trigonal PtNi3Cu2Al4 (space group P3m1) by vdW-DF3-opt2 => DOS within ~0.2 eV of EF 0.506 states/eV per atom
Al4CO4 (space group Cmc21) by M06-SX => calculated largest energy gap near the Fermi level 5.331 eV, calculated E_LUMO − E_HOMO 5.331 eV
Au6Ag5Sn (space group C2/m), (010) surface, 13.1 Å film by r2SCAN => avg. NN distance rNN 2.833 Å, separation of the film's two opposite outermost atomic planes 11.73 Å, separation of the closest pair of atoms 2.777 Å
InAl5 (space group P4/mmm), (110) surface, 6.3 Å film by r2SCAN (remark: doubtful) => DOS within ~0.2 eV of EF 0.376 states/eV per atom
C15 TaCo2 (space group Fd-3m), La substituting for Ta, 1 in 8 by LDA => DOS within ~0.4 eV of EF 1.477 states/eV per atom, spin polarization near EF -0.66 %, cell spin magnetic moment 0.291 Bohr magnetons, largest single-site spin moment (m_max) 0.021 Bohr magnetons
orthorhombic Ba3MgGe2 (space group Ibam), (010) slab, d_slab = 23.0 Å by HSE06 => ionization potential 2.14 eV
MgPb2S2Se (space group P3m1), (11-20) surface, 8.1 Å film by HSE03 => calculated smallest direct gap 2.469 eV
MgSc2InN (space group P4/mmm), neutral Sc-on-Mg antisite, 30-atom cell, from the pure elements by LDA (remark: doubtful: it includes the strain energy of another functional's geometry) => formation enthalpy -1.51 eV
Cu2Al2STe3 (space group C2) by r2SCAN => bulk elastic modulus 62 GPa
orthorhombic LaCuGa3 (space group Fmm2) by r²SCAN+D3(BJ)-ATM+SOC => mean atomic volume 18.8 Å^3/atom [measured: LaCuGa3 (I4mm): volume 19.17 Å³/atom (293 K, diffraction)]
YIrSn (space group Pnma), (001) surface, 4.0 Å film by HSE06 => calculated band gap 0.00 eV
Hf3Ti2Se10, sheet by PBEsol => unit-cell parameter a 3.620 Å, lattice parameter b 15.74 Å, thickness between the outermost atoms 3.225 Å
orthorhombic Zr3Pt2NiGe3 (space group Imm2) by MACE-MPA-0 (machine-learned potential) => bulk elastic modulus 164 GPa
triclinic Sr5RhAg2 (space group P-1), gold on the rhodium site, 1 out of 4 by PBEsol => DOS within ~0.4 eV of EF 0.624 states/eV per atom
wurtzite-stannite copper zinc germanium sulfide, iodine on the sulfur site (site 1 of 3), 1 out of 16 by r²SCAN+D3(BJ) => cell spin magnetic moment 0.987 Bohr magnetons, largest single-site spin moment (m_max) 0.177 Bohr magnetons
tetragonal Nb3Ru7Ir2 (space group P-4m2) by MGGAC => DOS within ~0.4 eV of EF 0.940 states/eV per atom
hexagonal Ca4Mg3H14 (space group P-62m) by PBEsol => unit-cell parameter a 6.162 Å, unit cell dimension c 6.804 Å
NiAgCu2Al6 (space group Cm), (010) surface, 4.1 Å film by r2SCAN => work function φ 4.61 eV
trigonal YSc2S3 (space group P-3m1), (10-10) slab, d_slab = 12.9 Å by BEEF-vdW (remark: doubtful: it includes the strain energy of another functional's geometry) => surface energy 1.15 J/m²
orthorhombic Ag2CuAl4 (space group Imm2), (010) slab, d_slab = 5.8 Å by EAM (force field) (remark: doubtful: the cell's symmetry or starting geometry may have kept it from a lower structure) => surface energy 1.07 J/m²
orthorhombic Hg3Cd3Se2Te4 (space group Pmm2) by LDA => calculated band gap 0.00 eV
tetragonal RuRh2 (space group I4/mmm), neutral missing ruthenium atom, 27-atom supercell, Ru-rich conditions by optB86b-vdW (remark: doubtful: it includes the strain energy of another functional's geometry) => formation enthalpy 2.38 eV
rhombohedral Zr3NbS8 (space group R-3m), neutral missing sulfur atom (next to 1 Nb and 2 Zr), 24-atom host supercell by HISS (remark: doubtful: the cell, or its vacuum, may be too small for this result) => DOS within ~0.4 eV of EF 0.287 states/eV per atom
hexagonal Mo3C2Si (space group P6_3/mmc), rhenium on the molybdenum site (6-fold site), 1 out of 24 by PET-OMat-S (machine-learned potential) => substitution energy E_sub 1.42 eV
tetragonal MgNbPt2 (space group P4/mmm), neutral interstitial hydrogen atom, relative to the pure elements, supercell of 32 atoms by r2SCAN => formation enthalpy 0.32 eV
orthorhombic VCr2Pt8 (space group Immm), (001) slab, d_slab = 17.3 Å by HSE06 (remark: doubtful: it includes the strain energy of another functional's geometry) => surface energy 1.87 J/m²
tetragonal TaSiTe (space group P4/nmm), 2D sheet, 1-layer by MS-PBEl => DOS within ~0.2 eV of EF 0.421 states/eV per atom
tetragonal CaRh2GaSi (space group I4mm) by PBEsol => formation energy -0.87 eV per atom
orthorhombic La2AgIr3Ge4 (space group C222), nickel on the iridium site (4-fold site), 1 out of 9 by r2SCAN => substitution energy E_sub 0.38 eV
LaAuO3 (space group P21/m), neutral O vacancy (4-fold site), 30-atom cell, from the pure elements by PBEsol => formation enthalpy 2.60 eV
cubic Mo7Ni (space group Im-3m), neutral missing molybdenum atom (next to 8 Mo), 32-atom host supercell by optB86b-vdW (remark: doubtful: the average over energy may be far from the value at the Fermi level itself, and can even change the other way) => DOS within ~0.4 eV of EF 0.981 states/eV per atom
spinel germanium nitride, chlorine on the nitrogen site, doped with 6.25% chlorine by LC-ωPBE (remark: doubtful) => calculated largest energy gap near the Fermi level 5.794 eV